DFT results

* MgSO4 (Pnma): r2SCAN volume 11.3 Å³ per atom [measured: volume 11.35 Å³/atom (293 K, diffraction)]
* hexagonal intermetallic Li2Pt (P6/mmm): PBE volume 13.6 Å³ per atom [measured: volume 13.52 Å³/atom (diffraction)]